Computed values

Crystal  Symmetry  Case  Method  Result  expt.
Bi2In3Sb4S12Cl3  C2/m, No. 12  -  r2SCAN  ε_inf 9.28  -
Ge2ON2  P6_3/m, No. 176  temperature: 300  Boltzmann equation in PET-MAD, on a structure that the potential relaxed and DFT didn't  average κ_L at room temperature (MLIP, BTE) 20.89 W/(m K); lattice thermal conductivity along the most conductive direction at room temperature from the Boltzmann transport equation with a machine-learned potential 48.07 W/(m K); phonon thermal conductivity κ_ph in the direction where it is lowest, from the Boltzmann equation with an ML potential at room temperature 7.29 W/(m K); κ_ph anisotropy ratio (max/min, 300 K, MLFF + BTE) 6.59; orientation-averaged phonon thermal conductivity at room temperature excluding phonon-isotope scattering (BTE with MLIP force constants) 22.28 W/(m K); MLIP-BTE average phonon linewidth normalized by frequency at room temperature 0.50 %  -
SnGe7B24  Cm, No. 8  -  HSE06  calculated band gap in the presence of spin-orbit coupling 2.12 eV; D_calc 4.25 g/cm^3; energy relative to the most stable decomposition products 24 meV per atom  -
Y2CoIrH12  R-3m, No. 166  -  r2SCAN  volume 7.8 Å^3/atom  -
Ag2PdO3  R32, No. 155  temperature: 900, bands: hse06, carriers: electrons, doping: 19  strained cells' stresses (r2SCAN)  longitudinal modulus used as AMSET input 156 GPa  -
Ge3SbO8  Immm  -  r2SCAN  D_calc 6.19 g/cm^3; energy relative to the most stable decomposition products 154 meV per atom; atomization energy per atom 4.62 eV atom⁻¹; N(E_F) 0.13 per eV per atom  -
Cs2MgP2O6(10-11) slab  R-3m, No. 166  -  r2SCAN+rVV10  surface energy per unit area 0.67 J m⁻²  -
Mg6TiO8  Fm-3m, No. 225  temperature: 300  HSE06  κ_ph at room temperature along the most thermally conductive direction, from the BTE at the HSE06 level 11.47 W/(m K); isotopically pure mean κ_L at room temperature (HSE06, BTE) 11.67 W/(m K); four-phonon scattering rate normalized to the total rate for heat-carrying phonons at room temperature (BTE at the HSE06 level) 4.4 %; HSE06 BTE mean free path Λ_50 at 50% thermal conductivity accumulation at room temperature 41.2 nm; aa component of the lattice thermal conductivity tensor at room temperature (phonon Boltzmann equation, DFT-HSE06) 11.47 W/(m K); HSE06 phonon thermal conductivity in the b direction at room temperature from Boltzmann transport theory 11.47 W/(m K)  -
LiMn3Ge2Te6  C2/m, No. 12  -  r2SCAN  rigidity modulus 29 GPa; Young's modulus E 72 GPa  -
TiNb2Se  P4/nmm, No. 129  spin-orbit: if heavy  anisotropic Eliashberg theory in r2SCAN  anisotropic Migdal–Eliashberg critical temperature T_c (r²SCAN, SOC-corrected where applicable) 3.8 K  -
KGaAl2SnP4  P6_3mc, No. 186  -  HSE06  calculated smallest direct band-gap energy E_g,dir 1.97 eV  -
beta-PbTeO3  -  -  Slack's formula on r2SCAN's elastic constants  κ_lat at room temperature from Slack's equation 1.2 W/(m K)  -
Nd2WO6  P2_12_12_1, No. 19  -  r2SCAN+U with the gap of HSE06, with independent particles  k (film, λ = 193 nm) 1.28; refractive index n of the film at 193 nm 2.15  -
Cu3Ta7O19  P63/m  -  r2SCAN  formation energy per atom -2.67 eV atom⁻¹  -
BeSi2O5  Pnma  -  r2SCAN  calculated band-gap energy 5.68 eV  -
Ga2SnS3  P3m1, No. 156  -  r2SCAN+rVV10  D_calc 4.08 g/cm^3; energy relative to the most stable decomposition products 57 meV per atom; atomization energy per atom 3.76 eV atom⁻¹  -
orthorhombic SiS2  -  -  HSE06+D3  net magnetization 0.00 μB/atom  -
Zn2AsN3  Cmc2_1, No. 36  -  HSE06  net magnetization 0.00 μB/atom  -
SiO2  Fddd, No. 70  -  a learned potential, harmonic, on a structure that the potential relaxed and DFT didn't  lowest Γ-point optical phonon frequency from a machine-learned potential (negative if imaginary) -70 cm-1; ω_max(Γ) (MLIP, no LO-TO splitting) 1311 cm-1; lowest phonon frequency at cell-doubling wavevectors from a machine-learning potential (negative if imaginary) -65 cm-1; imaginary soft-mode frequency from an ML potential (most negative value, 0 if none) -70 cm-1; MLIP maximum phonon frequency 1324 cm-1  SiO2 (P42/mnm): highest zone-centre phonon = 966.2 cm⁻¹ (Raman)
Mg2Ge3O8  C2/m  temperature: 300  HSE06  phonon thermal conductivity along c at room temperature from Boltzmann transport calculations with the HSE06 hybrid functional 24.02 W/(m K)  -
Tb2Ni2O7  Fd-3m, No. 227  -  r2SCAN+U  formation energy per atom -2.21 eV atom⁻¹  -
NaAgZn4Sc2O8  R-3m, No. 166  -  r2SCAN  net magnetization 0.00 μB/atom  -
AlSb7O19  C2, No. 5  temperature: 300  r2SCAN  four-phonon (4ph) share of scattering among the phonons responsible for heat transport at room temperature from the Peierls–Boltzmann equation in r2SCAN 2.7 %; thermal-conductivity-weighted median phonon mean free path at room temperature from r2SCAN BTE calculations 44.6 nm  -
Sc4CO3  R-3m, No. 166  -  r2SCAN  imaginary part of the interband dielectric function averaged over 800–2500 nm 13.5; volume-normalized absorption cross-section of a small spherical particle in water, averaged over λ = 700–1350 nm 12.8 μm² per μm³; volume-normalized absorption cross-section of a small spherical particle in water, averaged over λ = 400–700 nm 36.9 μm² per μm³  -
HgCd2SeS2  I-4m2, No. 119  bands: hse06, direction: fastest, kelvin: 300, field: 100, length: 50  ensemble Monte Carlo (on r2SCAN's valleys corrected by HSE06)  peak drift velocity v_p of electrons 2.06 10⁷ cm/s; applied field needed to bring electrons to 90% of their highest drift velocity 25 kV/cm; average electron transit velocity for the first 50 nm traveled in a 100 kV/cm field 3.50 10⁷ cm/s; MC-simulated electron mobility μ_n along the applied field 870 cm²/(V s)  -
NaVMoO6  P1, No. 1  -  r2SCAN+rVV10  bulk modulus B 73 GPa  -
chalcopyrite MgSiAs2  I-42d, No. 122  -  r2SCAN  rigidity modulus 32 GPa; Young's modulus E 83 GPa  -
Cs2NaAs3O9  P6_3/m, No. 176  -  r2SCAN  volume 18.3 Å^3/atom  -
Nd7ThB48  P4/mmm, No. 123  -  r2SCAN, for the best-conducting or the mean polarisation  energy of the lowest-lying plasmon mode for the most conducting or the mean polarization 1.95 eV  -
CdGaAsS  Pmm2, No. 25  -  r2SCAN  bulk modulus B 65 GPa  -
Li2Cu7NbV2Te12  Cmm2, No. 35  -  r2SCAN  D_calc 5.58 g/cm^3; energy relative to the most stable decomposition products 63 meV per atom; atomization energy per atom 3.44 eV atom⁻¹  -
TaW8  I4/mmm, No. 139  -  r2SCAN  rigidity modulus 149 GPa; Young's modulus E 384 GPa  -